With PBEsol, we obtain for Na6Se2O8FCl [Fm-3m] a crystal density of 2.840 g/cm³, an average nearest-neighbor distance of 1.971 Å, a lattice parameter along the a axis of 10.38 Å and a mean distance between the selenium site and the 4 closest atoms of 1.662 Å. With vdW-DF-C09, we obtain for HfZrO3Se [Pmm2] an enthalpy of formation of -3.0 eV/atom. Calculations on MgZnO2 [P3m1] (uniaxial strain ε = +1.2% along [0001]) with PBE yield a lattice parameter along the a axis of 3.288 Å, a cell length c of 5.270 Å, a crystal density of 4.095 g/cm³, an average nearest-neighbor distance of 1.998 Å, a minimum distance from Mg to its nearest neighbors of 1.986 Å and a longest Mg–neighbour distance in the first coordination sphere of 2.008 Å. With PET-OMat-S (machine-learned potential), we obtain for Pd5CoGeSi2 [Amm2] a Hill shear modulus of 46.18 GPa, a VRH Young's modulus of 126.3 GPa, an isotropic Poisson ratio (VRH) of 0.368, a longitudinal sound velocity vl (polycrystalline) of 4.874 km/s, a shear sound speed (polycrystalline) of 2.228 km/s and a Debye temperature (elastic) of 308.2 K. Calculations on DyNiP [P63/mmc] with PBE yield an enthalpy of formation of -1.2 eV/atom. Calculations on Sr2Ti2O3Se3 [Cmmm] (at a pressure of 6 GPa) with PW91 (remark: doubtful: the gap is so narrow that the bands may be crossed or inverted) yield a calculated Eg^dir of 0.103 eV. With PBE, we obtain for TaSbV2O10 [Pm] a volume per atom of 13 Å³ per atom. With HSE06@PBE, we obtain for zinc-blende AlP a calculated Eg^dir of 4.145 eV. Experimentally, AlP (F-43m) has a smallest direct gap of 3.62 eV (experimental value from Madelung's handbook). With LDA, we obtain for Fe2Co3Cu3 [P4mm] an electronic DOS in a window of about ±0.2 eV centered on the Fermi energy of 0.844 states/eV per atom, a spin polarisation of the electronic states near the Fermi level of -56.78 % and a maximum local spin moment of 2.716 Bohr magnetons. Calculations on PtCuTi [F-43m] with MACE-MPA-0 (machine-learned potential) (remark: doubtful: the cell is unstable against strain in DFT) yield an elastic stiffness coefficient c11 of 125.4 GPa, an elastic stiffness coefficient c12 of 136.1 GPa and an elastic stiffness coefficient c44 of -70.10 GPa. With HSE06@PBE, we obtain for Sn3SiC4 [P-43m] (ε_biax = +0.75% in the (001) plane) a calculated band gap of 2.3 eV. Calculations on hexagonal La2O3 (uniaxial strain ε = -2% along [0001]) with LDA yield a calculated Eg^dir of 3.823 eV. Measurements on La2O3 (C-form, Ia-3) find an optical gap of 5.6 eV (film, onset of strong absorption, UV absorption edge). Calculations on B2 TaRu [Pm-3m] with rSCAN yield an electronic DOS in a window of about ±0.2 eV centered on the Fermi energy of 1.457 states/eV per atom and a mean magnitude of the group velocity on the Fermi surface of 3.358 10⁵ m/s. With PET-OMat-S (machine-learned potential), we obtain for Mg3MnO4 [C2/m] (+1.5% uniaxial strain along [001]) an energy relative to the unstrained structure of 1.743 meV per atom and a σ (uniaxial, tension positive) of 3.618 GPa. With PBEsol, we obtain for fcc In an electronic DOS in a window of about ±0.2 eV centered on the Fermi energy of 0.427 states/eV per atom, a mean magnitude of the group velocity on the Fermi surface of 15.01 10⁵ m/s, an elastic stiffness coefficient c11 of 44.10 GPa, an elastic stiffness coefficient c12 of 44.96 GPa and an elastic stiffness coefficient c44 of 10.85 GPa. Calculations on Nb4CrN5 [R-3m] with AM05 yield a net magnetization of 0.2 μ_B/atom.